At the PBEsol level, SnSi2 in I-4m2 (+2% biaxial strain in the (001) plane) shows an atomic volume of 24.9 A^3/atom.

According to vdW-DF2, CaAuO2 in C2/m has a hole effective mass (harmonic mean over directions) of 0.469 mₑ.

According to r2SCAN, Ba3Ti2S6 in I4/mmm (-1% biaxial strain in the (001) plane) (remark: doubtful) has a strain energy per atom of 2.144 meV/atom and an average of the two in-plane principal stresses (tension taken as positive) of -1.420 GPa.

According to r2SCAN, Ba4PBiO in I4mm (+1.5% shear strain between [100] and [001]) (remark: without LO-TO splitting) has a highest Γ-point phonon frequency of 281 cm^-1.

At the HSE06 level, chromium monophosphide in Cmcm shows an atomic volume of 11.2 A^3/atom. In the lab, CrP (Pnma) shows a volume of 12.47 Å³/atom (diffraction).

According to PBEsol, ZnSr2Te2F2 in P-4m2 (+2.4% biaxial strain in the (100) plane) has a strain energy per atom of 8.085 meV/atom and an average of the two in-plane principal stresses (tension taken as positive) of 2.243 GPa.

At the r2SCAN level, PbSi2CGe2 in Cm shows an atomic volume of 20.4 A^3/atom.

At the r2SCAN level, AlBN2 in Pmn21 (-1% biaxial strain in the (001) plane) shows a longest N bond length in the first coordination shell of 1.861 Å and an ε_⊥ (normal to the (001) plane) of 0.643 %.

At the r2SCAN+D3(BJ) level, NbLaS4 in I41/a shows a calculated bandgap of 1.58 eV.

According to PET-MAD-S 1.6 (machine-learned potential), ZnAu3Y4 in P4/mmm (remark: without LO-TO splitting) has a highest Γ-point phonon frequency of 172 cm^-1.

According to r2SCAN, Li3NbTe4 in P-43m has an E_form of -0.81 eV atom⁻¹.

At the PBEsol level, W2P3 in P-6m2 shows a K_0 of 193 GPa.

According to LDA, TiZr3Ga2 in Fmm2 (on the lattice of HfZr3Ga2) has a calculated bandgap of 0.00 eV.

According to LDA, VZnAgO4 in I-4 (+0.8% biaxial strain in the (100) plane) has an atomic volume of 14.5 A^3/atom.

At the PET-OMat-S (machine-learned potential) level, TiNbNi2Zn2 in P-3m1 (+1% uniaxial strain along [1-100]) shows a lowest ω_opt(Γ) (< 0 if imaginary) of 89.93 cm^-1.

According to r2SCAN, Cu2HfLa in P4/mmm (remark: without LO-TO splitting) has a highest Γ-point phonon frequency of 164 cm^-1.